Calculations on Ba3AsBi in P63/mmc with DFT-PBE yield a formation energy per atom of -0.83 eV atom⁻¹.

With RPBE, we obtain for hexagonal Hf3Co3Ge2Si in No. 174 (remark: doubtful) a formation energy per atom of -0.64 eV atom⁻¹.

With DFT (LDA), we obtain for tetragonal ZnCuO2 in No. 123 (remark: doubtful: it includes the strain energy of another functional's geometry) a formation energy per atom of -1.24 eV atom⁻¹.

Calculations on monoclinic Bi2TiWO8 in No. 5 with DFT-PBE yield a formation energy per atom of -2.02 eV atom⁻¹.

Calculations on hexagonal indium monotelluride in No. 187 with r2SCAN+D3(BJ) (remark: doubtful: it includes the strain energy of another functional's geometry) yield a formation energy per atom of -0.45 eV atom⁻¹. Experimentally, InTe (I4/mcm) has a formation enthalpy of -17.2 kcal/mol (298 K).

Calculations on orthorhombic Ta5WN6 in No. 25 with revTPSS (remark: doubtful: it includes the strain energy of another functional's geometry) yield a formation energy per atom of -1.04 eV atom⁻¹.

With PBE+U, we obtain for orthorhombic Li2NiInF7 in No. 74 a formation energy per atom of -2.76 eV atom⁻¹.

With PBEsol+D3(BJ), we obtain for rhombohedral Al2SeS in No. 160 a formation energy per atom of -0.77 eV atom⁻¹.

With DFT (r2SCAN), we obtain for hexagonal SnBi in No. 194 a formation energy per atom of 0.13 eV atom⁻¹.

Calculations on monoclinic Sn11Si in No. 8 with DFT (r2SCAN) yield a formation energy per atom of 0.04 eV atom⁻¹.

Calculations on Fe2Co3Ni3 in P-4m2 with DFT-PBE yield a formation energy per atom of -0.05 eV atom⁻¹.

With DFT-PBE, we obtain for orthorhombic Zr2CN in No. 74 a formation energy per atom of -1.39 eV atom⁻¹.

With DFT-PBE, we obtain for hexagonal calcium hydride iodide in No. 194 a formation energy per atom of -1.08 eV atom⁻¹.

Calculations on cubic Cr3Ga in No. 223 with DFT-PBEsol yield a formation energy per atom of -0.07 eV atom⁻¹. As measured, it has a formation enthalpy of -47.1 kJ/mol (give or take 0.019, by high-temperature direct synthesis calorimetry).

Calculations on orthorhombic aluminum tantalate in No. 30 with DFT (LDA) (remark: doubtful: it includes the strain energy of another functional's geometry) yield a formation energy per atom of -3.32 eV atom⁻¹.

Calculations on orthorhombic silver copper sulfide in No. 63 with MACE-MPA-0+D3(BJ) (machine-learned potential) yield a formation energy per atom of -0.11 eV atom⁻¹.